Calculated properties

According to PBE+D3(BJ), CdCl2 [P-4m2, tetragonal] (remark: doubtful) has a c-axis length of 5.241 Å. According to PBE+D3(BJ), As substituting for Se in SnSSe [P-3m1] (1 in 8) (remark: doubtful) has a c-axis length of 11.84 Å. At the DFT (PBE) level, CsO3Cl [R3m, rhombohedral] (remark: doubtful) shows a c-axis length of 8.883 Å. In the lab, it shows a = 6.424, c = 8.254 Å. According to DFT (PBEsol), bismuth substituting for germanium (site 5 of 5) in SnSi4Ge5 [Cm, monoclinic] (1 in 15) (remark: doubtful) has a c-axis length of 9.844 Å. According to DFT (r2SCAN), boron substituting for carbon in Ta3C2Si [P63/mmc, hexagonal] (25% B) (remark: doubtful) has a c-axis length of 17.54 Å. At the DFT (PBE) level, nitrogen substituting for oxygen (next to 2 Zr) in Pb2ZrTiO6 [Pmm2, orthorhombic] (8.33% N) (remark: doubtful) shows a c-axis length of 4.363 Å and a change in cell volume per atom of -0.053 %. According to DFT (PBEsol), aluminum substituting for mercury in Zn2HgSeTe2 [I-4m2, tetragonal] (1 in 5) (remark: doubtful) has a c-axis length of 18.18 Å. At the DFT (PBEsol) level, bismuth substituting for tellurium in PbSnSeTe [R3m, rhombohedral] (1 in 7) (remark: doubtful: the cells may differ in a second way, such as a distortion that only some of them made, so their differences needn't come from the stated change) shows a c-axis length of 21.52 Å and a change in cell volume per atom of -0.666 %. At the rev-vdW-DF2 level, Cd substituting for Sb (next to 6 Se) in GeSb2Se2Te2 [R3m] (1 in 8) (remark: doubtful) shows a c-axis length of 40.07 Å. At the DFT (PBE) level, arsenic substituting for sulfur (site 2 of 2) in Pb4S2SeTe [Cm, monoclinic] (25% As) (remark: doubtful) shows a c-axis length of 7.636 Å and a change in cell volume per atom of 0.332 %. At the DFT (PBEsol) level, nitrogen substituting for oxygen (next to 1 W) in WMoO6 [P4mm, tetragonal] (16.7% N) (remark: doubtful) shows a c-axis length of 3.986 Å and an average distance from the dopant atom to the nearest neighboring atom of 1.803 Å. According to DFT (r2SCAN), copper substituting for beryllium in BeF2 [P6222, hexagonal] (1 in 9) (remark: doubtful) has a c-axis length of 4.856 Å and a change in cell volume per atom of -3.336 %. At the DFT (PBEsol) level, N substituting for O in alpha-quartz GeO2 [P3121] (16.7% N) shows a c-axis length of 5.689 Å, an average distance from the impurity site to the 2 nearest atoms of 1.851 Å and a change in cell volume per atom of -0.265 %. At the r²SCAN+D3(BJ) level, selenium substituting for sulfur in 2H-GaS (1 in 16) (remark: doubtful) shows a c-axis length of 15.60 Å. At the DFT (PBE) level, anhydrite-type NaO4Cl (remark: doubtful) shows a c-axis length of 7.207 Å. Experimentally, NaO4Cl (Cmcm) has a = 7.085, b = 6.526, c = 7.048 Å (diffraction, on the paper's own axes). At the DFT (r2SCAN) level, chlorine substituting for oxygen (site 1 of 2) in ScBi2FeO6 [R3, rhombohedral] (16.7% Cl) (remark: not the ground state) shows a c-axis length of 15.27 Å, an average distance from the impurity site to the 4 nearest atoms of 2.903 Å and a change in cell volume per atom of 21.33 %.